Band gap: calculated and measured

Tl2Te3 (C2/c): calculated: vdW-DF-cx 0.25 eV; r²SCAN+rVV10 0.70 eV; SG4 0.59 eV; DFT-r2SCAN 0.88 eV; HSEsol 0.79 eV; DFT-PBEsol 0.19 eV; GW (G0W0@HSE06) 1.19 eV; DFT-HSE06 1.10 eV | experiment: 0.7 eV (single crystal, conductivity and Hall effect); 0.68 eV
chalcopyrite LiInTe2: calculated: BLYP 1.16 eV; GW (G0W0@r²SCAN) 2.74 eV; evGW0, on the r²SCAN+rVV10 structure 2.86 eV; DFT-HSE06 2.29 eV; DFT-PBE 1.39 eV; DFT (LDA) 1.48 eV; DFT-PBEsol 1.46 eV; GW (G0W0@PBE) 2.33 eV | experiment: 1.5 eV (tetragonal, direct); 1.46 eV (chalcopyrite)
Zr5Pt3 (P63/mcm): calculated: DFT-PBE 0.00 eV; DFT-r2SCAN 0.00 eV | experiment: 0 eV (a metal, no gap)
antiperovskite Sr3SbN: calculated: RPBE 0.26 eV; PBE0 1.63 eV; PW91 0.22 eV; mBJ 0.77 eV; GW (G0W0@r²SCAN) 1.17 eV; GW (G0W0@PBE) 0.51 eV; DFT-PBE 0.29 eV; DFT-HSE06 0.95 eV | experiment: 1.15 eV (powder, diffuse reflectance)